Simulation summary

Formula & Symmetry & Case & Functional & Remark & Result & experiment \\
\hline
ScAl₃AsS₃ & Immm, no. 71 & - & GGA-PBEsol & - & volume 17.5 Å3/atom & - \\
CuPt-ordered InAlP₂ & - & P = 1 GPa & GGA-PBEsol & - & volume 22.5 Å3/atom & - \\
BeSe & P42/mnm & +1% uniaxial strain along [001] & GGA-PBEsol & without LO-TO splitting & highest optical phonon frequency at Γ 563 1/cm & BeSe (F-43m): highest zone-centre phonon 501 cm⁻¹ (film, Raman scattering) \\
ZrMoTi₂Si₄ & Pm, no. 6 & - & r2SCAN meta-GGA & - & electronic density of states near the Fermi level (within about 0.2 eV) 0.539 states/eV per atom & - \\